Simulation summary

We ran DFT (LDA) on TaNbP2 (No. 44) (+1% biaxial strain in the (010) plane) and found that its theoretical bandgap is 0.00 eV. We ran LAK on LaBiAl2O6 (No. 132) and found that its electron effective mass is 0.50 m0. When a sheet of GaTe (+2.4% biaxial strain in its plane) is calculated with DFT (LDA), the direction-averaged hole mass mh (harmonic mean) is 1.356 m0, the E(ε) − E(0) is 9.937 meV per atom and the mean normal membrane stress (tension positive) is 1.778 N/m. We ran DFT (LDA) on Fe2Mn (No. 164) (remark: not the ground state) and found that its density of electronic states g(E) within roughly 0.2 eV on either side of the Fermi level is 1.627 states/eV per atom, its average band velocity magnitude at EF is 2.939 10⁵ m/s and its maximum site-projected spin moment is 0.001 μ_B. We ran PET-MAD-S 1.6 (machine-learned potential) on Pt8Ge3Si5 (Pm) (-0.5% biaxial strain in the (001) plane) and found that its E(ε) − E(0) is 0.500 meV per atom and its half-trace of the in-plane stress tensor (compression negative) is -1.063 GPa. When Sn4O5 (No. 87) is calculated with DFT (LDA), the cell volume per atom is 15.6 Å3/atom. When a 2D sheet of Ga4Se3S (+1% biaxial strain in its plane) is calculated with DFT-PBEsol, the electron affinity (EA) is 3.97 eV. We ran DFT-PBEsol on HfZrO4 (No. 115) and found that its cell volume per atom is 11.0 Å3/atom. We ran DFT-PBE on In3AlO6 (R3) (-2.4% biaxial strain in the (10-10) plane) (remark: doubtful) and found that its direction-averaged hole mass mh (harmonic mean) is 2.049 m0. We ran MACE-MPA-0 (machine-learned potential) on LaSn2TaO6 (No. 12) and found that its ΔEf is -2.46 eV/atom. We ran DFT-PBE on Rb4CuBiBr3 (No. 187) and found that its ΔEf is -1.04 eV/atom. When δ-TaN (No. 225) is calculated with DFT-PBE, the ΔEf is -0.84 eV/atom. Measurements on TaN (phase not stated) find a formation enthalpy of -243.3 kJ/mol (298 K). We ran LDA+U on MgGeHf2O6 (No. 146) and found that its electron effective mass is 1.91 m0. When HgZn3S3Se (No. 156) is calculated with SCAN (remark: doubtful: it includes the strain energy of another functional's geometry), the ΔEf is -0.71 eV/atom. We ran DFT-PBE on GaAl2N3 (Pmmn) and found that its theoretical bandgap is 2.63 eV. In the lab, GaAl2N3 (alloy, P63mc) shows a band gap of 4.87 eV (film, optical transmittance and reflectance). We ran DFT-PBE on AgBiGe2P4 (I-4) (-1% biaxial strain in the (001) plane) and found that its out-of-plane strain ε⊥ for the (001) orientation is 1.620 %. When Fe3Co2Ni (No. 164) is calculated with DFT (LDA), the magnetic moment per atom is 1.95 μB/atom. When CaRu2SnO6 (No. 155) is calculated with DFT-PBEsol, the magnetic moment per atom is 0.17 μB/atom. We ran GFN1-xTB (tight binding) on W3ReS2Se6 (No. 156) (remark: doubtful: it relaxed to a cell whose proportions differ from the given one's by over 8%) and found that its density of electronic states g(E) within roughly 0.4 eV on either side of the Fermi level is 0.273 states/eV per atom. We ran DFT (LDA) on AuAg7InSb (No. 6) and found that its density of electronic states g(E) within roughly 0.2 eV on either side of the Fermi level is 0.297 states/eV per atom. We ran DFT-PBEsol on ZrNb4VN6 (No. 156) and found that its lattice parameter along the a axis is 3.089 angstrom, its unit-cell edge length c is 15.05 angstrom, its density ρ is 7.984 g/cm³ and its mean distance to the closest neighbouring atom is 2.165 angstrom. When 2H-Si (+1% biaxial strain in the (10-10) plane) is calculated with SCC-DFTB (tight binding), the electron effective mass is 0.09 m0. Measurements on unstrained Si (phase not stated) find an electron mass of 0.19 m_e (light electrons (smaller of two masses)). We ran SevenNet-l3i5 (machine-learned potential) on Sr3MgNb2O9 (No. 164) (-0.5% uniaxial strain along [11-20]) and found that its E(ε) − E(0) is 0.186 meV per atom and its uniaxial tensile stress (negative in compression) is -0.915 GPa. When Cu2TeSe (No. 187) (-2% biaxial strain in the (0001) plane) is calculated with DFT-PBE, the out-of-plane strain ε⊥ for the (0001) orientation is 3.001 %.